DFT results

table salt
functional: PBE
remark: without LO-TO splitting
highest phonon wavenumber at q = 0 (without LO–TO splitting): 152 cm⁻¹
expt.: NaCl (Fm-3m): highest zone-centre phonon 164 cm⁻¹ (film, far-infrared transmission)

Cs2AgBiBr6 in Fm-3m
functional: HSE06
computed lowest direct bandgap: 3.214 eV
expt.: Cs2AgBiBr6 (Fm-3m): smallest direct gap 2.5 eV (film, optical absorption)

LaAu₂B₂ in I4/mmm
functional: r2SCAN+rVV10
ρ0 × λ (∥ c): 12.77 10⁻¹⁶ Ω m²

gamma-cuprous iodide
functional: PBE
harmonic mean of the directional hole effective masses: 0.443 mₑ
expt.: hole mass 1.4 m_e (from emission band temperature shift, exciton-electron collision emission)

Ag₃Pd in Pm-3m
functional: r2SCAN
electronic density of states near the Fermi level (within about 0.4 eV): 0.261 states/eV per atom

MgAgAs-type YAuPb
functional: LDA
ΔEf: -0.82 eV/atom

SbGaNAs in Pmm2
functional: PBEsol
V/N: 19.1 Å³ per atom

rocksalt tin monotelluride in Fm-3m
functional: PBE
Voigt–Reuss–Hill shear modulus: 27.78 GPa
aggregate Young's modulus Y (VRH): 68.06 GPa
C11: 116.6 GPa
C12: 3.59 GPa
C44: 16.52 GPa
VRH Poisson's ratio: 0.225
expt.: shear modulus 19.7 GPa (ultrasonic pulse echo), Young's modulus 51.2 GPa (ultrasonic pulse echo), C11 109.3 GPa (298 K), C12 2.1 GPa (298 K), C44 11.72 GPa (298 K), Poisson's ratio 0.267 (isotropic average of measured elastic constants)

wurtzite GeC in P63mc, +2% biaxial strain in the (0001) plane
functional: PBEsol
(0001) out-of-plane strain: -0.444 %

Li2PtAl in F-43m
functional: PBEsol
remark: without LO-TO splitting
highest phonon wavenumber at q = 0 (without LO–TO splitting): 447 cm⁻¹

GaAlN2 in P4/mmm
functional: PBEsol
C33: 398.0 GPa
C44: 253.1 GPa
VRH Poisson's ratio: 0.204
polycrystalline P-wave velocity: 9.201 km s⁻¹
shear sound speed (polycrystalline): 5.608 km s⁻¹
θD from the mean sound velocity: 890.3 K

ordered Mg₀.₅Zn₀.₅Se in R-3m
functional: PBE
remark: doubtful
harmonic mean of the directional hole effective masses: 0.546 mₑ

cubic BaSnO3 in Pm-3m, at 20 GPa
functional: PET-OMAD-S (machine-learned potential)
V/N: 12.6 Å³ per atom
expt.: BaSnO3 (Pm-3m) at ambient pressure: volume 13.87 Å³/atom (diffraction)

HfTaC in P3m1
functional: r2SCAN
V/N: 14.9 Å³ per atom

Lu₃TiN₄ in Pm-3m
functional: PW91
remark: doubtful: it includes the strain energy of another functional's geometry
mixing energy relative to LuN and TiN in the Fm-3m structure: 102.3 meV atom⁻¹

MgBNi₃ in Pm-3m, fixed MgCNi₃ cell
functional: PBEsol
avg. NN distance rNN: 2.043 Å
average distance from the B site to its 6 nearest neighbors: 1.887 Å